{"formula": "D022 TaPd3", "case": "+0.8% [100] uniaxial strain", "experiment": "unstrained TaPd3 (I4/mmm): volume = 15.01 Å³/atom (diffraction)", "xc": "EAM (force field)", "mean atomic volume [Å^3/atom]": 15.7}
{"formula": "Cr1 In1 Pt2", "sg": "P4/mmm", "xc": "DFT-PBEsol", "bulk elastic modulus [GPa]": 184}
{"formula": "C2 Ge1 Sn1 V4", "sg": "P-6m2", "xc": "DFT-r2SCAN", "bulk elastic modulus [GPa]": 173}
{"formula": "V2MoWS8", "sg": "Pmm2", "xc": "r2SCAN+D3(BJ)", "ρ [g cm⁻³]": 5.047, "average nearest-neighbor distance ⟨d_NN⟩ [Å]": 2.356, "lattice constant a [Å]": 3.166, "b-axis length [Å]": 12.06, "c lattice constant [Å]": 5.500, "⟨d_NN⟩ (V site, 6-fold coordination) [Å]": 2.350}
{"formula": "KNaTa2O6", "sg": "Amm2", "case": "at 7.5 GPa", "xc": "PET-OMat-S (machine-learned potential)", "mean atomic volume [Å^3/atom]": 12.4}
{"formula": "La1 Na1 O6 Zr2", "sg": "R3", "case": "uniaxially strained by -2.25% along [1-100], zero transverse strain", "xc": "DFT-HSE06", "average nearest-neighbor distance ⟨d_NN⟩ [Å]": 2.113, "shortest center-to-vertex distance in the Zr coordination polyhedron [Å]": 2.030, "maximum distance from Zr to its first-shell neighbors [Å]": 2.146}
{"formula": "Cr1 Mg3 O6", "sg": "R3", "xc": "B1WC", "calculated minimum direct energy gap [eV]": 2.215}
{"formula": "Cu1 In1 Sn6", "sg": "R-3", "case": "uniaxially strained by -3.6% along [1-100], zero transverse strain", "xc": "r2SCAN+SOC", "N(E) within ~0.2 eV of E_F [states/eV per atom]": 0.466}
{"formula": "Cr1 F6 In1", "sg": "R-3", "xc": "WC", "ΔH_f [eV/atom]": -2.54}
{"formula": "CaPb3", "sg": "Pm-3m", "case": "-3% biaxial strain in the (001) plane, other dimensions held", "xc": "PET-OMat-S (machine-learned potential)", "strain energy E_s [meV/atom]": 12.89, "mean in-plane stress (negative in compression) [GPa]": -2.442}
{"formula": "O4 Pb1 Sr3", "sg": "Pm-3m", "case": "constrained to the Sr3CaO4 lattice", "xc": "PBEsol+U", "bulk elastic modulus [GPa]": 121}
{"formula": "Ca1 La2 Mg3 Ni4", "sg": "C222", "case": "constrained to the CaMg3La2Pt4 lattice", "xc": "N12", "N(E) within ~0.2 eV of E_F [states/eV per atom]": 0.673}